When HgBe3S2Se2 in Pmm2 ((001)-plane biaxial strain: +1.6%) is calculated with LAK, the E_strained − E_unstrained is 3.414 meV/atom and the average in-plane normal stress (+ tensile, − compressive) is 1.807 GPa.

We ran DFT (LDA) on the Hf-Zr-Ag compound HfZr3Ag2 in P4mm and found that its V/N is 20 Å3/atom.

We ran DFT-PBEsol on the Ag-Ta-W-Mo compound AgTaWMo in Cmm2 and found that its Poisson's ratio from the Hill-averaged bulk and shear moduli is 0.388, its polycrystalline P-wave velocity is 4.490 km s⁻¹, its polycrystalline transverse sound velocity is 1.919 km s⁻¹ and its elastic Debye temperature θ_D is 255.0 K.

We ran DFT-r2SCAN on LaSeO3F in P-1 (remark: without LO-TO splitting) and found that its highest-frequency Γ mode without LO–TO splitting is 845 1/cm.

We ran AM05 on sodium lutetium sulfide in R-3m ((0001)-plane biaxial strain: +1.5%) and found that its V/N is 22 Å3/atom. Experimentally, unstrained NaLuS2 (R-3m) has a volume of 21.69 Å³/atom (300 K, diffraction).

When magnesium hafnium nitride (MgHfN2) in R-3m is calculated with PET-OMAD-S+D3(BJ) (machine-learned potential), the average lattice thermal conductivity at 300 K is 20.57 W m⁻¹ K⁻¹, the lattice thermal conductivity perpendicular to the c axis at 300 K is 23.90 W m⁻¹ K⁻¹, the c-axis lattice thermal conductivity at 300 K is 13.92 W m⁻¹ K⁻¹ and the average κ_L at 300 K (isotopically pure) is 21.02 W m⁻¹ K⁻¹.

We ran PET-OMat-S (machine-learned potential) on AlB2N3 in Cmc2_1 ((001)-plane biaxial strain: +3%) and found that its E_strained − E_unstrained is 27.23 meV/atom and its average in-plane normal stress (+ tensile, − compressive) is 18.80 GPa.

We ran SevenNet-l3i5 (machine-learned potential) on LuCuO2 in P63/mmc (-1% biaxial strain in the (10-10) plane) and found that its V/N is 14 Å3/atom.

When Mg5ScPd3Zn3 in Imm2 is calculated with DFT-r2SCAN, the formation energy per atom is -0.5 eV per atom.

When scandium zirconium germanide (ScZr3Ge2) in P-4m2 is calculated with DFT-PBEsol, the V/N is 19 Å3/atom.

When the Li-V-Os-Pb compound LiVOsPb in F-43m is calculated with DFT-PBEsol, the B_0 is 162 GPa.

When InAl3N2As2 in P3m1 is calculated with PET-MAD-S 1.6 (machine-learned potential), the Hill shear modulus is 45.37 GPa, the isotropic Young's modulus in the Voigt–Reuss–Hill (VRH) scheme is 117.9 GPa, the elastic stiffness coefficient c11 is 151.7 GPa, the elastic stiffness coefficient c12 is 57.49 GPa, the elastic stiffness coefficient c13 is 68.71 GPa and the elastic stiffness coefficient c33 is 198.3 GPa.